DFT results

[HSEsol] ordered Hf1.5Zr0.5BiAs (P3m1): calculated energy band gap = 0.0 eV
[HSE06+D3] AsS2 (C2/m), +1% uniaxial strain along [010]: calculated energy band gap = 1.5 eV
[PBEsol+DMFT] wolframite-type NiWO4: calculated energy band gap = 3.1 eV [lab value: band gap 2.97 eV (wolframite)]
[DFT-HSE06] LiCd2InSe4 (I-42m), (001)-plane biaxial strain: -3%: calculated energy band gap = 2.0 eV
[DFT-HSE06] Y4Rh2Co2BC (I4/mmm), -1.5% uniaxial strain parallel to [001]: calculated energy band gap = 0.0 eV
[DFT-HSE06] Cd3Mg3Se2Te4 (Cm): calculated energy band gap = 2.2 eV
[SCAN0] Hf2TiSiO8 (P2/m), at 6 GPa: calculated energy band gap = 4.9 eV
[SG4] Pb6SiSe8 (F-43m): calculated energy band gap = 1.7 eV
[DFT-PBEsol] Ba2Li3Se2Te2 (I4/mmm): calculated energy band gap = 0.0 eV
[rev-vdW-DF2] Hf3SnSe3Te5 (P3m1), at 3 gigapascals: calculated energy band gap = 0.0 eV
[DFT-HSE06] Rb2PuCl6 (P-3m1): calculated energy band gap = 2.9 eV
[DFT-PBEsol] RaO (F-43m): calculated energy band gap = 1.3 eV
[DFT-PBEsol] CaFeSi2 (Cmcm), at 7.5 gigapascals: calculated energy band gap = 0.0 eV
[r2SCANh] SrSn5Te6 (C2/m): calculated energy band gap = 0.9 eV
[SG4] HgBrI (Cmc21), at 4 gigapascals: calculated energy band gap = 1.1 eV [lab value: HgBrI (alloy, Cmc21) at ambient pressure: band gap 2.7 eV (approximate absorption edge from UV-vis diffuse reflectance)]
[DFT-HSE06] ordered K0.5Na0.5BaBr3 (R3): calculated energy band gap = 5.7 eV
[DFT-HSE06] CsNa2Sb (Fm-3m): calculated energy band gap = 1.2 eV
[DFT-HSE06] W2Pb2S5Se3 (P3m1), on the lattice of W2Sn2S5Se3: calculated energy band gap = 0.0 eV
[evGW0@r2SCAN] Al2Se3 (Pna21), -0.8% uniaxial strain along [100]: calculated energy band gap = 2.1 eV [lab value: unstrained Al2Se3 (defect wurtzite, P63mc): band gap 3.1 eV (300 K)]
[HSE06+D3(BJ)] NbMoSe4 (Pmmn): calculated energy band gap = 0.0 eV
[DFT-PBEsol] Ba3GeO5 (P-43m): calculated energy band gap = 2.4 eV
[DFT-HSE06] Ag3InP2O8 (C2/m), (001)-plane biaxial strain: -1.5%: calculated energy band gap = 3.1 eV
[DFT-HSE06] ordered Sc2P0.5As0.5Bi (Cmmm), P2/m ordering, 62% unlike pairs: calculated energy band gap = 0.0 eV
[r2SCAN+rVV10] VSn2PtSe8 (P3m1), -1.6% uniaxial strain parallel to [0001]: calculated energy band gap = 0.0 eV
[DFT-PBEsol] MnCr2SiSe6 (R3), +2% equibiaxial strain in (0001), other strain components zero: calculated energy band gap = 0.0 eV
[HLE17] Sc5Bi4S (I4/mmm): calculated energy band gap = 0.0 eV
[DFT-HSE06] rock-salt YSe (Fm-3m), -0.8% uniaxial strain along [001]: calculated energy band gap = 0.0 eV [lab value: unstrained YSe (Fm-3m): band gap 0 eV (a metal, no gap)]
[HISS] PdNi3 (C2/m), spins ferromagnetic: calculated energy band gap = 0.0 eV
[rVV10] Bi2SbGaTe6 (R3m): calculated energy band gap = 0.0 eV
[rMGGAC] NiAs-type NbS: calculated energy band gap = 0.0 eV
[OFR2] V4ZnAlC2 (P-6m2), uniaxial ε_[1-100] = +3%, ε_⊥ = 0: calculated energy band gap = 0.0 eV
[DFT-HSE06] Sn7SiC4 (P3m1): calculated energy band gap = 0.0 eV